Calculated properties

Q: What does rVV10 give for HfPtSi [#216] (remark: without LO-TO splitting)?
A: The ω_max(Γ) is 244 1/cm.

Q: What does PBE+D3(BJ) give for Be₃MgO₄ [#121] (remark: doubtful)?
A: The orientationally averaged effective hole mass (harmonic average) is 1.103 m_0.

Task: estimate the DFT (PBE) result for N₂TaW [#156].
Answer: lattice parameter along the a axis 3.052 Å, c-axis lattice parameter 12.47 Å, calculated density 12.97 g/cm^3, mean nearest-neighbour distance 1.980 Å, shortest W–X distance (X in the first shell) 1.963 Å and largest W–ligand distance in the first coordination shell 2.104 Å

Task: estimate the DFT (PBE) result for KLaSi4 [Pmmm] (+3% biaxial strain in the (100) plane).
Answer: lattice parameter along the a axis 3.925 Å, unit-cell edge length b 4.818 Å, c-axis lattice parameter 7.629 Å, calculated density 3.342 g/cm^3, mean nearest-neighbour distance 2.683 Å and shortest La–X distance (X in the first shell) 3.321 Å

Q: What does PET-OMAD-S (machine-learned potential) give for ordered Sc₀.₈Ga₀.₂N [#166]?
A: The isotropic shear modulus μ (Hill approximation) is 120.3 GPa, the E_VRH is 298.8 GPa, the second-order elastic constant C11 is 391.4 GPa, the second-order elastic constant C12 is 105.7 GPa, the second-order elastic constant C13 is 86.23 GPa and the second-order elastic constant C33 is 401.3 GPa.

Task: estimate the DFT (PBEsol) result for CoCu [#129] (remark: without LO-TO splitting).
Answer: ω_max(Γ) 278 1/cm

Task: estimate the PET-OMAD-S (machine-learned potential) result for GaAl3 [C2/m] (+3% biaxial strain in the (001) plane).
Answer: volume 16.8 Å³ per atom

Q: What does DFT (PBEsol) give for GeSi₅ [#44] (P = 8 GPa)?
A: The lattice parameter along the a axis is 3.774 Å, the unit-cell edge length b is 11.31 Å, the c-axis lattice parameter is 5.329 Å, the calculated density is 3.111 g/cm^3, the mean nearest-neighbour distance is 2.300 Å and the shortest Ge–X distance (X in the first shell) is 2.330 Å.

Q: What does PET-OMat-S (machine-learned potential) give for an atomically thin sheet of HfMoS₄ (in-plane strain: +1.5%, biaxial)?
A: The strain energy is 5.594 meV atom⁻¹ and the average in-plane stress (tensile positive) is 1.812 N/m.

Q: What does PET-OMat-S (machine-learned potential) give for Ti3TaNb4Ru8 [P4mm] (remark: without LO-TO splitting)?
A: The ω_max(Γ) is 284 1/cm.

Q: What does DFT (PBE) give for CdHfRb₂Se₄ [#187] (-0.75% isotropic strain within the (0001) plane)?
A: The volume is 35.7 Å³ per atom.

Task: estimate the DFT (PBEsol) result for a sheet of GeSb2Te4 (+1% uniaxial strain in its plane, at right angles to a shortest lattice vector).
Answer: strain energy 0.491 meV atom⁻¹ and in-plane uniaxial stress (+ tensile, − compressive) 0.893 N/m

Task: estimate the DFT (PBEsol) result for an atomically thin sheet of S₆TiZr₂ (uniaxially strained in-plane by +2.4%, normal to a shortest lattice vector).
Answer: E_vac − E_CBM 5.61 eV

Q: What does HSE06 hybrid DFT give for ordered Cd₀.₅Zn₀.₅O [#156] (+2% isotropic strain within the (0001) plane)?
A: The theoretical Eg (direct) is 1.504 eV.

Q: What does revPBE+SOC give for WC-type NNb (+1.5% isotropic strain within the (11-20) plane)?
A: The theoretical electronic band gap is 0.00 eV.
Experiment gives unstrained NNb (Fm-3m) a band gap of 0 eV (a metal, no gap).

Task: estimate the DFT-LDA result for an atomically thin sheet of PtS₄Zr.
Answer: ionization potential (IP) 6.10 eV

Q: What does r²SCAN+rVV10 give for CdSn5S6 [Pm] (-1.5% biaxial strain in the (010) plane)?
A: The theoretical Eg (direct) is 0.877 eV.

Task: estimate the DFT (PBEsol) result for AlMoRu₂ [#225] (using the NbRu₂Al cell parameters).
Answer: mean nearest-neighbour distance 2.651 Å and average of the 8 shortest interatomic distances from the Mo site 2.651 Å

Q: What does DFT (PBEsol) give for CdMg₂O₄Zn [#6] (-2% isotropic strain within the (001) plane)?
A: The volume is 12.6 Å³ per atom.

Task: estimate the PBE+D3(BJ) result for ordered In₀.₇₅Ga₀.₂₅Se [#156] (-1% isotropic strain within the (0001) plane).
Answer: theoretical electronic band gap 0.49 eV

Task: estimate the HSE06 hybrid DFT result for CuC₅N₃H₄S [#4] (+1% isotropic strain within the (001) plane).
Answer: theoretical electronic band gap 2.54 eV

Task: estimate the PET-OMat-S (machine-learned potential) result for TiCu3O4 [P2/m] (at 1.5 GPa).
Answer: volume 11.6 Å³ per atom

Task: estimate the DFT (PBE) result for TaSbO5 [Pm] (+3.6% uniaxial strain along [010]) (remark: without LO-TO splitting).
Answer: ω_max(Γ) 856 1/cm

Task: estimate the DFT (PBEsol) result for O₂SnZn [#129].
Answer: enthalpy of formation -1.20 eV atom⁻¹

Q: What does DFT (PBEsol) give for Al₇Co₃Ti₆ [#25]?
A: The net spin moment is 0.00 μB per atom.

Q: What does PBE+U give for CsKMnO₃ [#63]?
A: The net spin moment is 0.00 μB per atom.

Q: What does DFT (PBE) give for GaHgSeTe [#5]?
A: The orientationally averaged effective hole mass (harmonic average) is 0.602 m_0.

Q: What does HSE06 hybrid DFT give for Ga2Al2SbAs3 [Amm2] (+1.5% uniaxial strain along [010])?
A: The theoretical electronic band gap is 1.13 eV.

Task: estimate the PW91 result for ordered PtGe₀.₅Si₀.₅ [#26] (-1% isotropic strain within the (001) plane).
Answer: theoretical electronic band gap 0.00 eV

Q: What does r2SCAN meta-GGA give for Ge₄NiRu [#166]?
A: The calculated density is 7.768 g/cm^3, the mean nearest-neighbour distance is 2.472 Å, the lattice parameter along the a axis is 4.063 Å, the c-axis lattice parameter is 20.20 Å and the average of the 10 shortest interatomic distances from the Ge site is 2.733 Å.

Q: What does DFT (PBEsol) give for ordered Sc₀.₅Al₀.₅N [#123]?
A: The lattice parameter along the a axis is 3.034 Å, the c-axis lattice parameter is 4.311 Å, the calculated density is 4.183 g/cm^3 and the mean nearest-neighbour distance is 2.145 Å.

Q: What does PET-MAD-S 1.6 (machine-learned potential) give for Mo₂N₄NbZr [#65]?
A: The enthalpy of formation is -0.82 eV atom⁻¹.